Task: estimate the HSEsol result for Cu₂CoSiO₅ (space group C2/m, #12) (remark: doubtful).
Answer: calculated widest gap near the Fermi level 3.082 eV, calculated gap between filled and empty levels 3.082 eV and largest spin moment on one atom 2.723 μB

Q: What does mBEEF give for chlorine replacing oxygen (3-fold site) in orthorhombic CuGeO₃ (space group Pmma, #51) (1 in every 24 substituted) (remark: not the ground state)?
A: The calculated widest gap near the Fermi level is 1.045 eV and the calculated gap between filled and empty levels is 0.000 eV.
Experiment gives undoped CuGeO3 (Pmma) an optical gap of 3.5 eV (roughly, at an unstated temperature, from the absorption edge).

Task: estimate the DD-RSH-CAM result for nitrogen replacing oxygen (4-fold site) in KSbP₂O₈ (space group R3̄, #148) (1 in every 32 substituted) (remark: doubtful: the run may have ended in a false, metastable or unconverged electronic or spin state).
Answer: calculated widest gap near the Fermi level 4.228 eV and calculated gap between filled and empty levels 0.000 eV

Q: What does DSH give for sulfur replacing tellurium in zinc-blende BeTe (12.5% S doping)?
A: The calculated widest gap near the Fermi level is 2.795 eV and the calculated gap between filled and empty levels is 2.795 eV.
Measurements on undoped BeTe (zinc blende, F-43m) find a band gap of 2.8 eV (300 K, indirect, optical reflection).

Task: estimate the HSE06 result for tin replacing gallium in GaAl₃BAs₅ (space group R3m, #160) (1 in every 4 substituted).
Answer: calculated widest gap near the Fermi level 0.851 eV and calculated gap between filled and empty levels 0.000 eV

Task: estimate the HSE06 result for oxygen replacing hydrogen (next to 2 K and 4 Rb) in Rb₃KH₄ (space group Pm3̄m, #221) (1 in every 16 substituted).
Answer: calculated widest gap near the Fermi level 2.871 eV, calculated gap between filled and empty levels 0.864 eV, net spin moment of the cell 1 μB and largest spin moment on one atom 0.732 μB

Q: What does r2SCAN give for a neutral O vacancy (site 2 of 2) in MgZnO2 (space group Pmc21) (32-atom cell)?
A: The calculated widest gap near the Fermi level is 2.648 eV and the calculated gap between filled and empty levels is 2.648 eV.
Measurements on Mg0.5Zn0.5O (alloy) find a band gap of 4.5 eV (film, metastable solid solution).

Task: estimate the HSE06 result for scandium replacing strontium in Sr₃Al₃Ge₂SbO₁₄ (space group P321, #150) (1 in every 6 substituted).
Answer: calculated widest gap near the Fermi level 2.934 eV, calculated gap between filled and empty levels 1.385 eV, net spin moment of the cell 1 μB and largest spin moment on one atom 0.183 μB

Q: What does HSE06 give for bromine replacing fluorine (site 1 of 3) in a sheet of In₃SeF₇ (1 in every 21 substituted)?
A: The calculated widest gap near the Fermi level is 4.464 eV and the calculated gap between filled and empty levels is 4.464 eV.

Q: What does HSE06 give for phosphorus replacing arsenic in Sn₂As₂Te₅ (space group P3̄m1, #164) (7.14% P doping) (remark: doubtful: the k-mesh, or the interpolation on it, may be too coarse)?
A: The calculated widest gap near the Fermi level is 0.390 eV and the calculated gap between filled and empty levels is 0.390 eV.

Task: estimate the SCAN result for LiSr₂AgO₄ (space group P4/mmm, #123).
Answer: calculated widest gap near the Fermi level 1.074 eV and calculated gap between filled and empty levels 1.074 eV

Q: What does HSE06 give for Ba₂ScTaO₆ (space group Amm2, #38)?
A: The calculated widest gap near the Fermi level is 2.915 eV and the calculated gap between filled and empty levels is 2.915 eV.
When Ba2ScTaO6 (Fm-3m) is measured, the band gap is 4.66 eV (powder, diffuse reflectance).

Q: What does HSE06 give for the neutral oxygen vacancy (site 8 of 9) in La₅LuO₉ (space group P3m1, #156) (calculated in a cell of 45 atoms)?
A: The calculated widest gap near the Fermi level is 4.079 eV and the calculated gap between filled and empty levels is 0.747 eV.

Q: What does HSE06 give for Sc₂PbZrO₆ (space group R3, #146)?
A: The calculated widest gap near the Fermi level is 4.353 eV and the calculated gap between filled and empty levels is 4.353 eV.

Q: What does PBEsol give for tellurium replacing sulfur (site 2 of 3) in MgCu₂SiS₄ (space group Pmn2₁, #31) (1 in every 16 substituted)?
A: The calculated widest gap near the Fermi level is 1.453 eV and the calculated gap between filled and empty levels is 1.453 eV.
Experiment gives undoped MgCu2SiS4 (Pmn21) an optical gap of 3.2 eV (at an unstated temperature, by diffuse reflectance).

Task: estimate the r2SCAN result for RbScS₂O₈ (space group P3̄, #147).
Answer: calculated widest gap near the Fermi level 4.747 eV and calculated gap between filled and empty levels 4.747 eV

Task: estimate the HSE06 result for the neutral francium vacancy in FrPbCO₃F (space group P6̄m2, #187) (calculated in a cell of 28 atoms) (remark: doubtful: the k-mesh, or the interpolation on it, may be too coarse).
Answer: calculated widest gap near the Fermi level 4.512 eV

Q: What does PBE0 give for the neutral chlorine vacancy (site 1 of 2) in Rb₂PdCl₃I (space group Amm2, #38) (calculated in a cell of 28 atoms) (remark: doubtful)?
A: The calculated widest gap near the Fermi level is 2.300 eV.

Task: estimate the HSE06 result for Ge substituting for Sb in Sr3BSbO3 (space group P63/mmc) (1 in 6).
Answer: calculated widest gap near the Fermi level 1.602 eV, calculated gap between filled and empty levels 0.641 eV, net spin moment of the cell 1 μB and largest spin moment on one atom 0.254 μB

Task: estimate the HSE06 result for selenium replacing arsenic in MgSiPAs (space group I2₁2₁2₁, #24) (1 in every 10 substituted).
Answer: calculated widest gap near the Fermi level 1.892 eV and calculated gap between filled and empty levels 0.000 eV

Task: estimate the r2SCANh result for oxygen replacing fluorine (6-fold site) in K2NiF4-type K₂ZnF₄ (1 in every 20 substituted) (remark: doubtful).
Answer: calculated widest gap near the Fermi level 3.312 eV

Q: What does r2SCAN give for Sr substituting for Y in LaYO3 (space group R-3) (1 in 6)?
A: The calculated widest gap near the Fermi level is 4.480 eV and the calculated gap between filled and empty levels is 0.000 eV.

Q: What does BEEF-vdW give for copper replacing zinc in CdZnSeTe (space group Cc, #9) (1 in every 8 substituted)?
A: The calculated widest gap near the Fermi level is 0.717 eV and the calculated gap between filled and empty levels is 0.000 eV.

Q: What does PBE0 give for Sr₂Sc₂O₅ (space group C2/m, #12)?
A: The calculated widest gap near the Fermi level is 5.959 eV and the calculated gap between filled and empty levels is 5.959 eV.